We ran vdW-DF-cx on a neutral Ba vacancy (3-fold site) in Ba2SrAg (space group R3m) (28-atom cell) and found that its DOS within ~0.4 eV of EF is 0.892 states/eV per atom. We ran DFT-LDA on Sr3As2 (space group Immm, no. 71) and found that its atomic volume is 37.4 Å^3/atom. We ran HSE06 hybrid DFT on NaTl2CrCl6 (space group P-3m1) and found that its ΔHf is -1.43 eV/atom. Experimentally, CrI3 (R-3) has an optical gap of 1.5 eV (film, 1 layer, differential reflectance). When rhombohedral CrI3 is calculated with HSE06+D3(BJ), the computed bandgap energy is 1.71 eV. Measurements on undoped Nb2Ca2O7 (phase not stated) find a band gap of 4.3 eV (powder). When a Cu-for-Nb substitution (Cu_{Nb}) in cubic pyrochlore Nb2Ca2O7 (on 1 of 8 sublattice sites) is calculated with r2SCAN+rVV10 (remark: doubtful: the moment doesn't fit the electron count, so bands are partly filled on this k-mesh), the computed maximum gap around the Fermi energy is 2.367 eV and the computed ε(lowest unoccupied) − ε(highest occupied) is 0.000 eV. When a BiAu2Pd2(100) slab (space group P4/mbm, no. 127) (film 10.8 angstroms in thickness) is calculated with HSE06 hybrid DFT, the DOS within ~0.2 eV of EF is 0.373 states/eV per atom. When Zr substituting for Ti in TiAgZn6 (space group P4/mmm) (1 in 4) is calculated with HSEsol, the DOS within ~0.4 eV of EF is 0.268 states/eV per atom. We ran optB88-vdW on Sn2ReMoS8 (space group P-6m2, no. 187) and found that its DOS within ~0.4 eV of EF is 0.249 states/eV per atom. We ran r2SCAN+D3(BJ)+SOC on SnPt2Sr2 (space group P-1, no. 2) and found that its DOS within ~0.4 eV of EF is 0.454 states/eV per atom. When an Ag6Sr2Ba(10-10) slab (space group P6/mmm, no. 191) (film 21.4 angstroms in thickness) is calculated with DFT (PBEsol), the E_vac − EF is 3.38 eV. We ran SCAN+rVV10 on TaTi2Sn2Se10 (space group P3m1) and found that its DOS within ~0.4 eV of EF is 0.289 states/eV per atom. We ran rMS-RPBEl on a neutral Zr vacancy (17-fold site) in Zr5Ge3O (space group P63/mcm) (36-atom cell) and found that its DOS within ~0.4 eV of EF is 0.422 states/eV per atom. We ran r2SCAN meta-GGA on In substituting for Au in SrMgAu2Ge2 (space group C2/m) (1 in 8) and found that its DOS within ~0.4 eV of EF is 0.372 states/eV per atom. We ran r2SCAN+D4 on K2NiF4-type Ca2SiO4 and found that its computed maximum gap around the Fermi energy is 4.916 eV and its computed ε(lowest unoccupied) − ε(highest occupied) is 4.916 eV. When a neutral W vacancy (V_{W}) (site 2 of 3) in Mo3W5 (space group P4/mmm, no. 123) (32 atoms/cell) is calculated with r2SCAN meta-GGA, the DOS within ~0.4 eV of EF is 0.550 states/eV per atom. When a Cs2PoI6(111) slab (space group Fm-3m, no. 225) (film 20.3 angstroms in thickness) is calculated with r2SCAN+rVV10, the computed bandgap energy is 1.81 eV.